First-principles data

alpha-HGaO2 in Pnma, +1.5% uniaxial strain along [010] / DFT (r2SCAN) / hole mass (harmonic mean over directions) 2.664 m_e
CoNiSi4 in R-3m / DFT (PBE) (remark: doubtful: it includes the strain energy of another functional's geometry) / energy of formation -0.43 eV/atom
low cristobalite (SiO$_{2}$), sheared by +1.5% between the [110] and [001] axes / r2SCANh / theoretical smallest direct gap 7.141 eV; vs lab value: unstrained SiO2 (P42/mnm): optical gap = 8.75 eV (single crystal, 290 K, optical absorption threshold)
zinc-blende ZrC in F-43m / r2SCAN+rVV10 / volume 16.4 Å³/atom; vs lab value: ZrC (Fm-3m): volume = 12.98 Å³/atom (298 K, diffraction)